| Compound | Space group | Case | Theory | Calculated lowest direct bandgap [eV] | measured |
|---|---|---|---|---|---|
| lithium niobite (LiNbO2) | - | +1% (11-20) biaxial strain, out-of-plane dimension fixed | GW (G0W0@PBE) | 2.352 | - |
| stannite Ag2ZnGeS4 | - | fixed Ag2ZnSnS4 cell | r²SCAN | 0.828 | unstrained Ag2ZnGeS4 (tetragonal, I-42m): band gap = 2.5 eV |
| perovskite NaMgF3 | #62 | +4.5% uniaxial deformation along [100], cell otherwise fixed | GGA-PBEsol | 6.554 | - |
| SnGe5Se6 | #6 | +1% (001) biaxial strain, out-of-plane dimension fixed | r²SCAN | 0.177 | - |
| MoS2 | - | 2D sheet, +1.6% in-plane biaxial strain | GLLB-SC | 2.163 | - |
| ordered Hg0.5Zn0.5Se | #164 | - | HSE | 1.252 | - |
| GaAl3O6 | R3 | -3% uniaxial strain along [0001] | AM05 | 4.451 | GaAl3O6 (alloy, R-3c): band gap = 7.88 eV (film, XPS energy-loss onset) |
| BaCl2 | #62 | - | HSE | 6.274 | - |
| Na5InSe2S2 | #4 | uniaxial strain ε = +1% along [001] | PBE0@PBE | 3.356 | - |
| ordered Cd0.5Zn0.5S | #156 | +2% uniaxial deformation along [0001], cell otherwise fixed | HSE06@PBE | 2.300 | - |
| BN | #187 | - | DFT-LDA | 4.336 | BN (hexagonal (layered), P63/mmc): smallest direct gap = 6.42 eV (film, 300 K, photocurrent excitation spectroscopy) |
| SnI2 | - | 2D sheet | HSE | 3.061 | - |